Simulation summary

## clausthalite (PbSe)
GFN1-xTB (tight binding) results
mean atomic volume: 26.0 Å^3/atom
lab value: volume = 28.67 Å³/atom (298 K, diffraction)

## LuAl2BO6 [R32]
MACE-MPA-0 (machine-learned potential) results
ΔEf: -2.81 eV per atom

## ordered RbCl0.75Br0.25 [Pmmm]
RPBE results
electron effective mass m*: 0.35 m0

## ordered CdS0.75Se0.25 [P3m1], pressure: 2 GPa
PET-OMat-S (machine-learned potential) results
mean atomic volume: 26.1 Å^3/atom

## Mg2CdZn3O6 [Cm], -2.25% uniaxial deformation along [001], cell otherwise fixed
GGA-PBEsol results
remark: without LO-TO splitting
highest optical phonon frequency at Γ: 591 cm-1

## Ba2ZrSnO6 [P4/mmm]
MACE-MPA-0 (machine-learned potential) results
remark: without LO-TO splitting
highest optical phonon frequency at Γ: 687 cm-1

## Ga3As2Sb [P2/m]
PET-MAD-S 1.6 (machine-learned potential) results
ΔEf: 0.03 eV per atom

## FeCoAl2As2 [R-3m]
MACE-MPA-0 (machine-learned potential) results
mean atomic volume: 15.1 Å^3/atom

## TiCo [Pm-3m]
EAM (force field) results
remark: not the ground state
polycrystalline shear modulus in the Voigt-Reuss-Hill approximation: 29.99 GPa
E_Hill: 83.49 GPa
elastic constant C11: 132.6 GPa
elastic constant C12: 127.3 GPa
elastic constant C44: 87.65 GPa
lab value: shear modulus = 54 GPa, Young's modulus = 143 GPa, C11 = 203 GPa (rectangular parallelepiped resonance), C12 = 129 GPa (rectangular parallelepiped resonance), C44 = 68 GPa (rectangular parallelepiped resonance)

## NbZrCrN3 [I4mm], +1% biaxial strain in the (001) plane, other dimensions held
GGA-PBE results
mean NN distance: 2.094 Å
shortest Zr nearest-neighbour distance: 2.123 Å
maximum distance from Zr to its first-shell neighbors: 2.327 Å

## NiSnCl6 [R3], lattice fixed to that of NiSnBr6
LDA results
magnetic moment per atom: 0.25 μB/atom

## PdNi3Ge2Si2 [Pm]
GGA-PBE results
ΔEf: -0.40 eV per atom

## RuCo3NiSi10 [Imm2], +2% (001) biaxial strain
r²SCAN results
DOS within ~0.4 eV of EF: 0.342 states/eV per atom
mean in-plane normal stress in the tension-positive convention: 4.725 GPa

## CdZnGa4O8 [F-43m]
HSE06@PBE results
calculated energy band gap: 3.60 eV

## Ag [Fm-3m], +3.6% [110] uniaxial strain
SCC-DFTB (tight binding) results
strain energy per atom: 3.367 meV per atom
applied uniaxial stress (σ > 0 for tension): 1.552 GPa

## HfSnS4, isolated sheet
GGA-PBEsol results
electron affinity (EA): 6.28 eV